First-principles data

According to DFT-PBEsol, 4H-ZnS in P63mc (at 5 GPa) has a volume of 18.1 Å³ per atom. Measurements on ZnS (4-layer polytype, P63mc) at ambient pressure find a volume of 19.81 Å³/atom (diffraction).